1. Cr2ZrTiN4 (space group C2/m), 120° spin spiral: LDA computed bandgap 0.00 eV
2. C14H12F12I2N2 (space group P-1), at 4 GPa: HSE06+D3(BJ) computed bandgap 5.11 eV
3. triclinic Ag2Mo2O7, (100) in-plane biaxial strain of +1%: GW (G0W0@r²SCAN) computed bandgap 3.56 eV; vs measured: unstrained Ag2Mo2O7 (P-1): band gap = 2.63 eV (diffuse reflectance)
4. Ni2VPO7 (space group Cm), spin-parallel state: PBEsol computed bandgap 0.53 eV
5. Pd5P (space group C2/m), with the lattice vectors of Pd5As: HSE06 computed bandgap 0.00 eV
6. Hf4Zr2FeAs2 (space group Amm2): r2SCAN computed bandgap 0.00 eV
7. InAl3PAs3 (space group Pmm2), [001] axis strained uniaxially by -1.6%: PBEsol+D3 computed bandgap 1.21 eV
8. PbTiP2O8 (space group C2/m): HSE06 computed bandgap 4.16 eV
9. HfTi4S10 (space group P-3m1), (0001) in-plane biaxial strain of -3%: HSE06+D3(BJ) (remark: doubtful) computed bandgap 0.46 eV
10. HfZr2Se6 (space group P-31m), P-31m order with 67% unlike pairs: HSE06+D3 computed bandgap 1.05 eV
11. Ti3Pd5 (space group P4/mmm), [100] axis strained uniaxially by -1.2%: HSE06 computed bandgap 0.00 eV
12. BaZnO2 (space group P3121), (10-10) in-plane biaxial strain of -2.4%: HSE06 computed bandgap 4.05 eV
13. Hg3Mg5S7Se (space group P3m1), (0001) in-plane biaxial strain of -1%: PBE0@PBE computed bandgap 2.19 eV
14. TaCo4Al5 (space group P4/mmm), -0.5% biaxial strain in the (001) plane: vdW-DF2 computed bandgap 0.00 eV
15. C12H10Br2CdN2O4 (space group P-1), with the lattice vectors of C12H10Cl2CdN2O4: HSE06+D3 computed bandgap 3.21 eV
16. YReNi4 (space group F-43m), with the lattice vectors of YMnNi4: PBEsol computed bandgap 0.00 eV